Mo5S7SeTe2 (space group Cm, No. 8)
functional: HSE06+D3(BJ)
remark: doubtful: it includes the strain energy of another functional's geometry
heat of formation: -0.86 eV/atom

Y2Hf2N3 (space group C2/m), (001) surface, 5.5 Å film
functional: HSE
calculated band gap: 0.00 eV

Mg2Ni3In (space group P63/mmc, No. 194), neutral magnesium-on-indium antisite defect (Mg_In), 36-atom host supercell, chemical potentials taken from the elemental phases
functional: GGA-PBEsol
formation energy E_f: 0.35 eV

CaMg5As4 (space group P-3m1, No. 164), (11-20) surface, 4.3 Å thick layer
functional: PBEsol+D3(BJ)
calculated lowest direct bandgap: 1.200 eV

Zr2Sn3S5Se5 (space group Cm), sheet, 2 layers
functional: HSE06+D3(BJ)
calculated band gap: 0.78 eV

BiSb7O4S8 (space group I4mm, No. 107)
functional: r2SCAN+D3(BJ)
heat of formation: -0.71 eV/atom

HfPd2Au6 (space group C2/m, No. 12), (001) surface, 12.3 Å thick layer
functional: HSE
remark: doubtful: it includes the strain energy of another functional's geometry
specific surface energy: 1.06 J/m2

Ba6PtAu2P (space group R3, No. 146), neutral gold-on-phosphorus antisite defect (Au_P), 40-atom host supercell, chemical potentials taken from the elemental phases
functional: HSE
remark: doubtful: it includes the strain energy of another functional's geometry
formation energy E_f: 0.70 eV

CuSn2GaO4 (space group C2/m, No. 12), (100) surface, 5.6 Å thick layer
functional: HISS
electron affinity (EA): 2.26 eV

Ta2WVS8 (space group P-6m2, No. 187), bismuth-on-sulfur substitution (Bi_S) (site 4 of 4), 1 out of 24
functional: rVV10
remark: doubtful
net μ_spin per cell: 3.639 μB

Pb2Cd2Sn4Te7S (space group Cm)
functional: PET-OMat-S (machine-learned potential)
bulk modulus K: 23 GPa

Sc6As3PS2 (space group C2/m, No. 12)
functional: SG4
density of states within about 0.4 eV of the Fermi energy: 0.305 states/eV per atom

Pd5In6 (space group C2/m), Ag substituting for Pd (site 3 of 3), 1 in 15
functional: HISS
density of states within about 0.4 eV of the Fermi energy: 0.250 states/eV per atom

Y5Bi4S (space group I4/m, No. 87), (110) surface, 13.6 Å thick layer
functional: HSEsol
remark: doubtful
density of states within about 0.2 eV of the Fermi energy: 0.228 states/eV per atom

MgZn3S4 (space group Cm, No. 8), aluminum-on-zinc substitution (Al_Zn) (site 1 of 3), 1 out of 12
functional: HSE
calculated maximum gap around the Fermi energy: 3.283 eV
calculated HOMO-LUMO gap: 0.000 eV
lab value: Zn0.75Mg0.25S (alloy, P63mc): band gap 3.95 eV (film, 300 K, optical transmission)

InVSe2 (space group P-6m2, No. 187), zinc-on-indium substitution (Zn_In), 1 out of 9
functional: r2SCAN+SOC
density of states within about 0.4 eV of the Fermi energy: 0.544 states/eV per atom